* WTaSe3Te [P3m1, no. 156], [0001]–[1-100] shear strain: +4.5%: rVV10 (remark: without LO-TO splitting) highest zone-center phonon 273 cm-1
* AuHgPd4Zr2 [Cmmm, no. 65]: AM05 (remark: doubtful: it includes the strain energy of another functional's geometry) formation energy -0.7 eV/atom
* GaAuYHg [F-43m, no. 216], in the MgYAuGa lattice: DFT-HSE06 computed band gap 0.0 eV
* Fe4Cr [I4/mmm, no. 139]: SCAN (remark: doubtful: it includes the strain energy of another functional's geometry) formation energy 0.0 eV/atom
* PbGeP2 [I-42d], on the lattice of CdGeP2: DFT-HSE06 density of states within about 0.2 eV of the Fermi level 0.204 states/eV per atom
* Zn8Mg [I4/mmm, no. 139]: DFT-PBEsol lowest optical phonon at the zone centre (negative if imaginary) 65.92 cm⁻¹
* CuTi4 [I4/m, no. 87]: DFT-PBEsol formation energy 0.0 eV/atom
* K4CsH5 [C2/m, no. 12], -1.5% (001) biaxial strain: DFT-r2SCAN volume 24 Å³/atom
* MgMoN2 [P63/mmc], +1.5% biaxial strain in the (10-10) plane: DFT-r2SCAN lattice constant c 10.68 Å, density 6.234 g/cm³, mean distance to the nearest neighbour 2.126 Å, shortest distance from Mg to its first shell of neighbours 2.161 Å, longest distance from Mg to its first shell of neighbours 2.182 Å, strain normal to the (10-10) plane -0.638 % [experiment: unstrained MgMoN2 (P63/mmc): c = 10.472 Å (powder XRD)]
* Pt5Pd3 [R-3m]: EAM (force field) bulk modulus 278 GPa
* GaIrRuMg [F-43m, no. 216]: PET-OMat-S (machine-learned potential) formation energy -0.3 eV/atom
* NiV2In3Se6 [P-62m, no. 189]: DFT (LDA) (remark: doubtful) volume 20 Å³/atom